monoclinic Sb2TeSe2 (C2/m) by r2SCAN+rVV10 -> volume 29.7 Å³/atom; vs measured: Sb2TeSe2 (R3m): volume 28.79 Å³/atom (diffraction)
cubic PdAl2 (Fm-3m) by r2SCAN -> density 5.19 g cm⁻³, energy relative to competing phases 38 meV per atom, atomisation energy per atom 4.40 eV/atom, D(EF) 0.37 per eV per atom
Rb2KZn2F7 (I4/mmm) by HSE06 -> bulk modulus K at the HSE06 level 50.2 GPa, G_HSE06 24 GPa, elastic modulus E at the HSE06 level 62 GPa
orthorhombic LiAuS (Fddd) by HSE06 -> theoretical band gap 2.22 eV
Chevrel phase CeMo6S8 by r2SCAN+rVV10 -> B0 90 GPa
α-sodium ferrite (R-3m), transition: Néel by HSE06 fit to orders, Monte Carlo -> Néel temperature from HSE06 energy mapping 62 K; vs measured: Néel temperature 11 K (α, onset of incommensurate spin-density-wave order; further transitions at lower temperature)
hexagonal Ca5P3H (P63/mcm) by r2SCAN+rVV10 -> theoretical band gap 0.95 eV
monoclinic AgIn2AsSe2 (Cm) by r2SCAN+rVV10 -> volume 27.9 Å³/atom
monoclinic Sb4Te3Se3 (Cm) by r2SCAN+rVV10 -> formation energy per atom -0.21 eV/atom
hexagonal Y3CuSiS7 (P63) by r2SCAN -> formation energy per atom -1.77 eV/atom
wurtzite-derived Zn3MoN4(110) surface by r2SCAN -> specific surface energy 1.03 J/m²
orthorhombic (NH4)4(CO3)(HCO3)2·H2O (Fmm2) by diffusion Monte Carlo on cohesion (with LDA's fixed nodes) -> DMC cohesive energy 4.08 eV/atom
alpha-germanium selenide, no spin by rev-vdW-DF2 -> formation energy per atom -0.25 eV/atom; vs measured: GeSe (Pnma): formation enthalpy -50.3 kJ/mol (298.15 K)
antiperovskite Sr3PN (Pm-3m) by HSE06 -> theoretical lowest direct bandgap 1.30 eV
orthorhombic PrSn2 (Cmmm) by r2SCAN+rVV10 -> B0 59 GPa
orthorhombic ScInTe3 (Cmc21) by r2SCAN -> B0 19 GPa
Ni4ZnAl3 (Pmmm), (001) surface, no spin by r2SCAN -> specific surface energy 1.71 J/m²
cubic Fe13Ge3 (Pm-3m) by r2SCAN+DMFT at 600 K with a fixed double counting -> share of the density of states projected onto magnetic ions at the poorer gap edge in dynamical mean-field theory (0 if there is no gap or a wide band sets it) 0.00 %, average long-lived magnetic moment of the Fe atoms from DMFT 1.50 μB
tetragonal LiBeAs (P4/nmm) by r2SCAN+rVV10 -> ΔE (half-Heusler) 65 meV per atom
Fe4Pt (I4/m) by r2SCAN -> modulus of rigidity 86 GPa, Young modulus 224 GPa
triclinic CoTi5Se10 (P-1) by r2SCAN -> formation energy per atom -1.22 eV/atom
orthorhombic Hf2GaSi (Amm2) by r2SCAN -> density 10.69 g cm⁻³, energy relative to competing phases 9 meV per atom, atomisation energy per atom 5.81 eV/atom, D(EF) 0.38 per eV per atom
perovskite potassium magnesium fluoride (Pm-3m) by r2SCAN -> modulus of rigidity 51.5 GPa, Young modulus 127 GPa; vs measured: shear modulus 48.75 GPa (cubic perovskite, 293 K, Hill average of single-crystal elastic constants, ultrasonic pulse)
cubic V2SiO4 (Fd-3m) by r2SCAN+U -> volume 10.0 Å³/atom
hexagonal LuFe4B (P6/mmm) by r2SCAN -> r²SCAN-calculated μ_0M_s 1.28 T, self-consistent anisotropy field Ba at the r2SCAN level -2.4 T, upper bound on (BH)_max from self-consistent r2SCAN 0 kJ/m³, self-consistent magnetic hardness factor κ at the r2SCAN level 0.00
tetragonal FeCoBe2 (P4/mmm) by r2SCAN -> net magnetization 0.00 μ_B/atom
hexagonal RbNi2In9 (P6/mmm) by r2SCAN -> formation energy per atom -0.20 eV/atom
rhombohedral CdAlSbTe (R3m) by r2SCAN+rVV10 -> modulus of rigidity 22 GPa, Young modulus 58 GPa
LiMnFeO4 (Imma) by r2SCAN+U -> modulus of rigidity 73 GPa, Young modulus 186 GPa
ilmenite-type magnesium metagermanate by HSE06 -> theoretical lowest direct bandgap 6.08 eV; vs measured: MgGeO3 (Pbca): optical gap 5.68 eV (polycrystal, 295 K, diffuse reflectance)
tetragonal BaLaMgRuO6 (I-4) by r2SCAN -> formation energy per atom -2.65 eV/atom
trigonal Ca2SCl2 (P-3m1) by r2SCAN -> density 2.30 g cm⁻³, energy relative to competing phases 13 meV per atom, atomisation energy per atom 4.56 eV/atom